Formula & Symmetry & Case & Method & Remark & Formation enthalpy [eV/atom] & lab value \\
\hline
Pd3In7 & Im-3m & - & MS2 & doubtful: it includes the strain energy of another functional's geometry & -0.43 & formation enthalpy -430 kJ/mol (300 K, high-temperature direct drop calorimetry) \\
Mg$_{2}$HfGeO$_{6}$ & R3 & R3 order with 54% unlike pairs & r2SCAN & - & -2.91 & - \\